CaMg2Bi2 (P-3m1): calculated and measured properties

Lattice thermal conductivity at 300 K
- calculated, Boltzmann equation in PET-MAD, on a structure that the potential relaxed and DFT didn't, by the Boltzmann equation in a learned potential: 3.81 W/(m K)
- expt.: 2.9 W/(m K) (thermal conductivity, polycrystal, 302 K, less the electrons' part)
- expt.: 2.91 W/(m K) (thermal conductivity, polycrystal, 295 K, less the electrons' part, measured total less Wiedemann-Franz electronic part)